{"formula": "Al₂RhCu", "sg": "P4/mmm, no. 123", "xc": "LDA", "formation energy [eV/atom]": -0.69}
{"formula": "Co₇Fe", "sg": "P6̄m2, no. 187", "case": "(0001) in-plane biaxial strain of +1.6%", "xc": "PBEsol", "remark": "doubtful", "energy relative to the unstrained cell [meV/atom]": 8.095}
{"formula": "PbCsBrCl₂ perovskite", "sg": "P4/mmm, no. 123", "case": "uniaxial strain ∥ [001]: +0.75%", "xc": "PBE", "electron effective mass [m_e]": 0.23}
{"formula": "sodium lanthanum titanate", "sg": "Fm3̄m, no. 225", "xc": "r2SCAN", "formation energy [eV/atom]": -3.34}
{"formula": "CrHfN", "sg": "Cmmm, no. 65", "case": "+2.25% shear, axes [100] and [001]", "xc": "PBE", "density of states within about 0.2 eV of the Fermi level [states/eV per atom]": 0.823, "spin polarisation near the Fermi level [%]": 9.86, "largest spin moment on one atom [μB]": 0.771, "energy relative to the unstrained cell [meV/atom]": 2.156, "shear stress [GPa]": 2.450}
{"formula": "cubic barium tin oxide", "sg": "Pm3̄m, no. 221", "case": "uniaxial strain ∥ [001]: -1%", "xc": "PBE+SOC", "electron effective mass [m_e]": 0.13, "observed": "BaSnO3 (cubic perovskite, Pm-3m): electron mass 0.19 m_e (doped, film, 300 K, FTIR free carrier absorption with Hall carrier concentration)"}
{"formula": "WTiLi₂F₁₂", "sg": "R3̄m, no. 166", "case": "(0001) in-plane biaxial strain of -3%", "xc": "PBE+D3(BJ)", "strain normal to the (0001) plane [%]": 1.777}
{"formula": "Al₂Li₂SiGe₃O₁₂", "sg": "P1, no. 1", "case": "uniaxial strain ∥ [100]: -0.8%", "xc": "PBE", "lattice constant a [Å]": 5.393, "lattice constant b [Å]": 6.538, "lattice constant c [Å]": 6.597, "density [g/cm³]": 3.904, "mean distance to the nearest neighbour [Å]": 1.765, "shortest distance from Ge to its first shell of neighbours [Å]": 1.714}